Calculations on BaPbZr2O6 (Pmm2) (+3% biaxial strain in (001), no Poisson relaxation) with LAK (remark: doubtful) yield a hole mass (harmonic mean over directions) of 1.791 m_e.
Calculations on In2TeSe (Cm) with SevenNet-l3i5+D3(BJ) (machine-learned potential) yield a volume of 32.4 Å³ per atom.
Calculations on LaCu2 (P6/mmm) (at 6 GPa) with PBEsol yield a volume of 18.3 Å³ per atom. Experimentally, LaCu2 (P6/mmm) at ambient pressure has a volume of 20.76 Å³/atom (diffraction).
Calculations on tetragonal CsAuCl3 perovskite (I4/mmm) (ε_[001] = +2.4%, uniaxial) with PBEsol (remark: doubtful) yield a static dielectric constant of 18.0.
Calculations on BaCa3 (Fm-3m) with MACE-MPA-0 (machine-learned potential) yield a longitudinal speed of sound in a polycrystal of 3.124 km/s, a transverse speed of sound in a polycrystal of 1.637 km/s and an elastic Debye temperature of 151.7 K.
Calculations on ZrSi7C4Ge4 (P3m1) with PET-MAD-S 1.6 (machine-learned potential) (remark: doubtful: it includes the strain energy of another functional's geometry) yield a formation energy of 0.19 eV per atom.
Calculations on Hf3NbN4 (R-3m) (ε_biax = -3% in the (0001) plane) with PET-OMAD-S (machine-learned potential) yield a volume of 10.8 Å³ per atom.
Calculations on CrCuHgZn (P4mm) (under 8 GPa) with PBEsol yield a net magnetic moment of 0.82 μB per atom.
Calculations on rock-salt zirconium(III) nitride (Fm-3m) (ε_biax = +2.4% in the (001) plane) with r2SCAN yield a lowest optical phonon at the zone centre (negative if imaginary) of 424.0 cm⁻¹.
With SevenNet-l3i5 (machine-learned potential), we obtain for MnCoPd3Pt3 (P-4m2) a shear modulus (Hill average) of 75.39 GPa, a Young's modulus (Hill average) of 200.0 GPa, an elastic constant C11 of 259.9 GPa, an elastic constant C12 of 165.4 GPa, an elastic constant C13 of 157.8 GPa and an elastic constant C33 of 247.3 GPa.
Calculations on Li6PBi (P-6m2) (ε_biax = +0.75% in the (0001) plane) with PBEsol (remark: without LO-TO splitting) yield a highest zone-center phonon frequency of 492 cm⁻¹.
With r2SCAN, we obtain for BaSr2Cl6 (P-6) a calculated band gap of 5.13 eV.